First-principles data

GGA-PBE run on Sn3In3ZrCa (No. 99), neutral tin self-interstitial, 32-atom cell finished: maximum atomic displacement in the host lattice = 1.401 Å
GGA-PBEsol run on EuF2 (europous fluoride) (No. 225) finished: net magnetic moment μ = 2.3 μB per atom
PBE0+D3(BJ) run on LiF (lithium fluoride) (No. 225), lithium-site palladium, 1 in 27 finished: calculated maximum bandgap in the neighbourhood of the Fermi energy = 3.721 eV, calculated ε(lowest unoccupied) − ε(highest occupied) = 0.000 eV, net magnetic moment of the simulation cell (spin only) = 1 μB, maximum spin magnetic moment on a single atom = 0.789 μB; vs observed: undoped LiF (Fm-3m): band gap = 14.2 eV
GGA-PBEsol run on ZnTa2Se5, ultrathin sheet finished: vacuum work function = 5.0 eV
PBE+D3(BJ) run on MgP2TiS6 (C2), sheet, 1 layer (remark: not the ground state) finished: cleavage energy = 0.3 J/m2
PBE+D3(BJ) run on HgNa2O2, (110)-oriented film, about 7 Å thick finished: valence band maximum below the vacuum level = 4.8 eV
GGA-PBE run on B2 SiRu, neutral silicon vacancy, 32-atom cell, Ru-rich (remark: doubtful: it includes the strain energy of another functional's geometry) finished: formation enthalpy = -0.2 eV
LDA run on Pt2GeSi (No. 26), (010)-oriented surface, 12.2 Å film finished: vacuum work function = 4.8 eV
GGA-PBE run on Pt2Si (diplatinum silicide) (No. 139), (100)-oriented surface, 9.8 Å film finished: vacuum work function = 5.2 eV; vs observed: Pt2Si (I4/mmm): work function = 5.6 eV
r2SCAN+D3(BJ) run on In2TeSe (No. 160), ultrathin sheet, 2 layers finished: electron effective mass = 0.16 m_0
GGA-PBEsol run on SnGe (Pmma), (001) surface, 6.2 Å film, hydrogen-capped finished: E_surf with the bulk solid and H2 molecules as reference states = 0.769 J/m2
GGA-PBE run on WMo2TaCN3 (No. 156) finished: average volume per atom = 10 Å³/atom
GGA-PBEsol run on NiCoGeSi (No. 26), (010)-oriented surface, 5.8 Å film finished: average nearest-neighbour interatomic distance = 2.243 Å, film thickness measured between the outermost atomic centers = 4.494 Å, shortest interatomic contact = 2.211 Å
GGA-PBE run on Be2CaGe2 (No. 129), (100)-oriented surface, 10.1 Å film finished: density of states within about 0.2 eV of the Fermi energy = 0.347 states/eV per atom
PET-OMat-S+D3(BJ) (machine-learned potential) run on Zn3MgO4 (No. 156), neutral magnesium vacancy, under -2% of biaxial strain in the (0001) plane, 32-atom cell, from the pure elements finished: formation enthalpy = 8.2 eV
r²SCAN run on AlIn6 (No. 12), (100)-oriented surface, 17.5 Å film finished: specific surface energy = 0.4 J/m2
PBE0@PBE run on zincblende zinc(II) sulfide, (110)-oriented surface, 5.7 Å film finished: valence band maximum below the vacuum level = 7.2 eV; vs observed: ionisation energy = 7.5 eV ((110) face, photoemission)
PET-OMat-S+D3(BJ) (machine-learned potential) run on GaInSe2 (No. 186), ultrathin sheet, 1 layer finished: enthalpy of formation = -0.4 eV per atom
PET-OMat-S (machine-learned potential) run on Pb5Se4Te (R-3m) finished: elastic modulus C44 = 34.80 GPa, VRH Poisson's ratio = 0.285, polycrystalline longitudinal sound velocity = 3.025 km/s, isotropic aggregate VS = 1.659 km/s, Debye temperature derived from elastic moduli = 175.2 K
GGA-PBEsol run on L12-ordered AgCu3 finished: density of states within about 0.4 eV of the Fermi energy = 0.309 states/eV per atom, ΔH_mix from the Fm-3m end members Ag and Cu = 83.34 meV per atom
LDA run on PtSnS2Se2 (No. 12) finished: density of states within about 0.2 eV of the Fermi energy = 0.072 states/eV per atom
GGA-PBEsol run on HfSnSi2O8 (No. 2) (remark: doubtful: it includes the strain energy of another functional's geometry) finished: E_mix (ref. SnSi3O8 and SnHf3O8, both C2/m) = 46.36 meV per atom
PBE+D3 run on 1T-stannic selenide, ultrathin sheet, 1 layer finished: E_vac − E_CBM = 5.4 eV; vs observed: SnSe2 (P-3m1): electron affinity = 5.18 eV (n-type)
r²SCAN run on W2Ta2CN3 (No. 156), nitrogen-site selenium (next to 6 W), 1 in 12 finished: substitutional energy = 4.9 eV